First-principles data

* trigonal TiMo3S4Se4 (P3m1, no. 156): optB88-vdW theoretical band gap 0.00 eV
* orthorhombic Ag2S (Cmcm, no. 63): HSE (remark: doubtful: it relaxed to a cell whose proportions differ from the given one's by over 8%) theoretical band gap 1.91 eV; vs measured: Ag2S (P21/c): band gap = 0.92 eV
* trigonal UCu2P2 (P-3m1, no. 164), biaxial ε_∥ = +0.75%, (10-10) plane: PBEsol+SOC magnetic moment 0.35 μB per atom
* tetragonal Si3Ge7 (I-4m2, no. 119), +1.6% axial strain in the [100] direction: r²SCAN energy relative to the unstrained cell 2.428 meV/atom, uniaxial stress, positive in tension 2.295 GPa
* tetragonal TiTe3 (P4/mmm, no. 123), +2% biaxial (110) strain at constant perpendicular cell length: vdW-DF2 density of states within about 0.2 eV of the Fermi level 0.771 states/eV per atom, mean Fermi velocity 5.188 10⁵ m/s, spin polarisation near the Fermi level 61.89 %, largest spin moment on one atom 1.964 μB
* tetragonal Nd2MnRePb2 (P-4m2, no. 115): PET-OMat-S (machine-learned potential) (remark: without LO-TO splitting) highest zone-center phonon 193 cm⁻¹
* Mn2CSb (P63/mmc): r²SCAN magnetic moment 1.30 μB per atom
* Zr3Nb3Ir2 (Pmm2): PET-OMat-S (machine-learned potential) lowest optical phonon at the zone centre (negative if imaginary) 102.4 cm⁻¹
* tetragonal YPt5As (P4/mmm, no. 123): OFR2 density of states within about 0.2 eV of the Fermi level 0.281 states/eV per atom
* Sb4SSeTe4, sheet, +1% uniaxial strain along a shortest lattice vector: GGA-PBEsol theoretical smallest direct gap 0.801 eV
* Ni5Al6 (Immm), +2% biaxial strain in the (001) plane: SCAN density of states within about 0.4 eV of the Fermi level 0.389 states/eV per atom
* tetragonal K2LiAg3V2O8 (P-4, no. 81): GW (G0W0@r²SCAN) theoretical band gap 3.45 eV
* tetragonal LaAu2Cu2 (I4/mmm, no. 139): GGA-PBEsol volume 19.2 Å³ per atom
* orthorhombic GaSbO4 (Pnc2, no. 30): GGA-PBEsol formation energy -1.70 eV per atom
* tetragonal Pt3PdNi4 (P4mm, no. 99): PET-OMat-S (machine-learned potential) volume 13.3 Å³ per atom
* cubic Sr3CaO4 (Pm-3m, no. 221): GGA-PBEsol shear modulus (Hill average) 63.42 GPa, Young's modulus (Hill average) 156.5 GPa, elastic constant C11 193.9 GPa, elastic constant C12 49.92 GPa, elastic constant C44 58.28 GPa
* MgZn3STe3 (Amm2), +1% uniaxial strain along [100]: TPSSh theoretical smallest direct gap 1.301 eV
* monoclinic C20H8S2 (P21/c, no. 14): r²SCAN+D3(BJ) volume 10.5 Å³ per atom; vs measured: volume = 10.75 Å³/atom (173 K, diffraction)
* monoclinic InB3P3As (Cm, no. 8), biaxial ε_∥ = +1%, (001) plane: r²SCAN energy relative to the unstrained cell 1.960 meV/atom, mean in-plane stress, positive in tension 2.145 GPa
* rhombohedral Zr2AgGa3 (R-3m, no. 166): LDA (VWN) density of states within about 0.2 eV of the Fermi level 0.571 states/eV per atom
* rhombohedral Nb4W2CoNi (R-3m, no. 166), biaxial ε_∥ = -1%, (0001) plane: MACE-MPA-0 (machine-learned potential) volume 15.7 Å³ per atom
* monoclinic WTiS4 (Cm, no. 8): TASK density of states within about 0.2 eV of the Fermi level 0.384 states/eV per atom
* monoclinic CdSr2O3 (C2/m, no. 12): GGA-PBEsol static dielectric constant 21.6
* Br (P21/c): GW (G0W0@HSE06) theoretical smallest direct gap 3.199 eV